PET-OMat-S (machine-learned potential) run on HfZr3CN3 [Amm2], -2.4% uniaxial strain along [001] finished: ΔE vs. the undeformed cell = 10.61 meV per atom, uniaxial tensile stress (negative in compression) = -12.13 GPa
PBEsol run on ordered Ge0.5Si2.5N4 [I-4, #82], +2% biaxial strain in the (110) plane finished: ΔE vs. the undeformed cell = 12.42 meV per atom, mean in-plane stress (negative in compression) = 9.971 GPa
PBE run on tetragonal trizinc diphosphide, +1.6% biaxial strain in the (001) plane finished: average volume per atom = 19 Å3/atom [observed: unstrained Zn3P2 (P42/nmc): volume = 18.59 Å³/atom (diffraction)]
PBE+D3(BJ) run on SiSSe [P3m1] finished: elastic stiffness constant C13 = 9.10 GPa, elastic stiffness constant C33 = 37.88 GPa, elastic stiffness constant C44 = 12.30 GPa, Poisson's ratio νH in the Hill approximation = 0.213
PBE+D3(BJ) run on Se3Cl2 [P2_1/c, #14], -2.4% uniaxial strain along [100] (remark: doubtful) finished: effective mass of electrons = 0.86 m₀
r2SCAN run on HfWN2 [P-6m2, #187], +4.5% shear strain between [0001] and [11-20] finished: theoretical bandgap = 0.0 eV
r2SCAN run on HfSnS2Se2, nanosheet, -2% uniaxial strain in its plane, at right angles to a shortest lattice vector (remark: doubtful) finished: electron affinity χ = 6.1 eV
TPSS run on CoRuAl2 [P4/mmm, #123], at 6 GPa finished: DOS near EF (about ±0.2 eV) = 0.473 states/eV per atom, average Fermi velocity = 4.492 10⁵ m/s